Computed values

- ordered Si$_{0.5}$Sn$_{0.5}$ (I$\bar{4}$), ε$_{biax}$ = -0.8% in the (001) plane: GW (G0W0 from HSE06) calculated E$_{gap}$ 0.89 eV
- Ga1 In1 Mg1 S1 Se2 Te1 (P1): r2SCAN0 calculated E$_{gap}$ 3.17 eV
- TiTaNiGe5 (P4/mmm): HSE06 calculated E$_{gap}$ 0.00 eV
- Pt3GeS4 (Pmm2): PBEsol calculated E$_{gap}$ 0.00 eV
- Co2 Sn4 Y3 (P$\bar{6}$): AM05 calculated E$_{gap}$ 0.00 eV
- Cd3 Y1 (Cmcm), at a pressure of 2 GPa: r2SCAN calculated E$_{gap}$ 0.00 eV
- ordered MoS$_{0.5}$Te$_{0.75}$Se$_{0.75}$ (Pm): HSE06 calculated E$_{gap}$ 1.05 eV
- C$_{14}$H$_4$S$_{12}$ (P$\bar{1}$): M06-HF calculated E$_{gap}$ 7.11 eV
- Hf4Pt7Ge6 (Im-3m), at 2.5 GPa: PBEsol calculated E$_{gap}$ 0.00 eV
- V4CrFe3 (P4/mmm): LDA (VWN) calculated E$_{gap}$ 0.00 eV
- Cu1 In4 Ir3 La2 (P$\bar{4}$m2): LDA calculated E$_{gap}$ 0.00 eV
- Pd1 Si1 Zr1 (Pnma), at a pressure of 4 GPa: PBEsol+DMFT calculated E$_{gap}$ 0.00 eV
- Ba1 Ca1 Pb1 (Pnma): LAK calculated E$_{gap}$ 0.34 eV
- C$_{23}$H$_{12}$F$_3$NO$_6$S$_4$ (P$\bar{1}$), at a pressure of 2 GPa: LDA (remark: doubtful: the cell isn't fully relaxed) calculated E$_{gap}$ 0.56 eV
- Br4 Cs2 F2 Mn1 (I4/mmm), in the Cs$_2$MnF$_2$Cl$_4$ lattice: PBEsol (remark: doubtful: the gap is so narrow that the bands may be crossed or inverted) calculated E$_{gap}$ 0.09 eV
- Pd1 Zn1 Zr2 (Fm$\bar{3}$m): PBEsol calculated E$_{gap}$ 0.00 eV
- In1 Mn1 Pd2 (Fm$\bar{3}$m), ε$_{biax}$ = +3% in the (001) plane: HISS calculated E$_{gap}$ 0.00 eV
- Ca2 O8 Si3 (C2/m): HSE06 calculated E$_{gap}$ 6.31 eV
- Ba2 Cu3 O5 (Immm): AM05 calculated E$_{gap}$ 0.00 eV
- IrGe (F-43m): HSE06 calculated E$_{gap}$ 0.00 eV [measured: IrGe (Pnma): band gap 0 eV (a metal, no gap)]
- Sr5Bi2OSe (P4/mmm): DSH calculated E$_{gap}$ 1.51 eV
- Co1 Cu5 Ni1 Ru3 (P4mm), at a pressure of 8 GPa: HSEsol calculated E$_{gap}$ 0.00 eV
- Ni3 Si1 (Pm$\bar{3}$m), +2% biaxial strain parallel to (110), zero out-of-plane strain: MS-PBEl calculated E$_{gap}$ 0.00 eV [measured: unstrained Ni3 Si1 (Pm-3m): band gap 0 eV (metallic, no gap)]
- ordered Zr$_{0.5}$Ti$_{0.5}$S$_2$ (P2/m), +3% biaxial strain parallel to (100), zero out-of-plane strain: r2SCAN+D3(BJ) calculated E$_{gap}$ 0.60 eV